First-principles data

PBE predicts that HfNbN2 in P3m1 has a DOS(EF) of 0.740 states/eV per atom and an average vF of 2.633 10⁵ m/s.
PBE predicts that Fe2Ni in C2/m (+1% biaxial strain in the (001) plane) has a density of states within about 0.2 eV of the Fermi energy of 0.776 states/eV per atom, a spin polarisation near the Fermi level of -49.01 % and a largest atomic spin magnetic moment of 2.638 μ_B.
PBEsol gives InAlPAs in R3m (remark: without LO-TO splitting) a highest-frequency Γ mode without LO–TO splitting of 377 cm-1.
rev-vdW-DF2 gives PbCdS2 in Amm2 a formation energy of -0.50 eV atom⁻¹.
PBEsol predicts that PtNi3GeSi3 in Pm (+3% uniaxial strain along [100]) has a longest center-to-vertex distance in the Ge coordination polyhedron of 2.572 angstrom and a mean transverse strain ε_trans of -1.012 %.
PBE gives VSi2 in I4/mmm a computed energy gap of 0.00 eV. Experimentally, VSi2 (P6222) has a band gap of 0 eV (a metal, no gap).
PBE+D3(BJ) predicts that trigonal Se in P3221 has a polycrystalline shear modulus in the Voigt-Reuss-Hill approximation of 18.98 GPa, a Hill Young's modulus EH of 46.30 GPa, a C11 of 35.69 GPa, a C12 of 9.30 GPa and a C13 of 26.81 GPa. Experimentally, it has a shear modulus of 9 GPa, a Young's modulus of 23.4 GPa (hexagonal, isotropic average from single-crystal elastic constants, ultrasonics), a C11 of 18.7 GPa (hexagonal, single crystal, 300 K), a C12 of 6.6 GPa (at room temperature, on a single crystal) and a C13 of 25.2 GPa (trigonal, single crystal, 298 K).
AM05 predicts that α-LiFeO2-type LiInO2 (-1.2% biaxial strain in the (001) plane) has a volume of 11.2 Å^3/atom.
PBE+D3(BJ) predicts that ZrCl4 in P2/c (-3% uniaxial strain along [100], other dimensions held) has a static k value of 6.3.
GFN1-xTB (tight binding) gives Ga2Al2SbPAs2 in Fmm2 a volume of 23.4 Å^3/atom.
PBE predicts that cubic LaAlO3 in Pm-3m (+0.8% biaxial strain in the (001) plane) has a lowest optical phonon frequency at Γ (imaginary shown as negative) of 146.4 cm-1.
LDA gives Mo3Zr2N5 in R-3m a density ρ of 8.600 g/cm3, an avg. NN distance rNN of 2.164 angstrom, a unit cell dimension a of 3.112 angstrom, a lattice parameter c of 37.33 angstrom and an average distance from the Mo site to its 6 nearest neighbors of 2.169 angstrom.
r²SCAN predicts that NiAl2 in P-3m1 (remark: without LO-TO splitting) has a highest-frequency Γ mode without LO–TO splitting of 371 cm-1.
rev-vdW-DF2 gives Ge4Se3Te in Pm (-1% biaxial strain in the (001) plane) an E_strain of 1.622 meV per atom and an average in-plane stress (tensile positive) of -0.992 GPa.
MACE-MPA-0 (machine-learned potential) predicts that MnHg2Ge2 in Fmmm (remark: not the ground state) has a polycrystalline shear modulus in the Voigt-Reuss-Hill approximation of 35.47 GPa and a Hill Young's modulus EH of 88.04 GPa.
LDA gives TiSiCSn in Pmm2 (remark: doubtful: it includes the strain energy of another functional's geometry) a formation energy of 0.43 eV atom⁻¹.
HSE06@PBE predicts that Li2TaNbO6 in C2 (+1% uniaxial strain along [010]) has a computed energy gap of 5.76 eV.
GW (G₀W₀@PBE) predicts that Sc2Ni2SnTe in R3m (at 6 GPa) has a computed minimum vertical band gap of 1.212 eV.
PET-OMat-S (machine-learned potential) gives YPt5 in P6/mmm a formation energy of -0.70 eV atom⁻¹.
PET-OMat-S (machine-learned potential) predicts that TaW4 in R-3m has a formation energy of -0.08 eV atom⁻¹.
rev-vdW-DF2 predicts that WMo3S3Te5 in Pm (at 4 GPa) has a unit cell dimension a of 5.745 angstrom, a unit cell dimension b of 3.343 angstrom, a lattice parameter c of 13.28 angstrom, a density ρ of 7.855 g/cm3, an avg. NN distance rNN of 2.528 angstrom and a shortest center-to-vertex distance in the Te coordination polyhedron of 2.701 angstrom.
revPBE gives VS2 in Pa-3 a net spin moment of 0.51 μB per atom.
Stillinger-Weber (force field) predicts that Zn2STe in P63mc (P3m1 order with 50% unlike pairs) has an energy per atom referenced to the P3m1-ordered phase with 25% unlike pairs of 4.547 meV per atom.
r²SCAN predicts that L12 PdCu3 in Pm-3m (-1% biaxial strain in the (111) plane) has a lowest optical phonon frequency at Γ (imaginary shown as negative) of 148.5 cm-1.